Simulation summary

O6 P1 Pb2 Ta1 in #38; HSE06@PBE; calculated lowest direct band-gap energy E$_{dir}$: 2.838 eV
Ga3 P1 Sb2 in #119; PET-OMat-S (machine-learned potential); volume: 26.8 Å³/atom
ferroelectric sodium nitrite, ε_[010] = +0.8%, uniaxial; PBE; E$_{strain}$: 0.142 meV/atom; uniaxial tensile stress (negative in compression): 0.404 GPa
Mg2SiO4 in Fd-3m; PBEsol+D3(BJ) (remark: without LO-TO splitting); maximum zone-center phonon frequency (no LO-TO splitting): 825 cm⁻¹; vs lab value: highest zone-centre phonon 837 cm⁻¹ (spinel, powder, micro-Raman)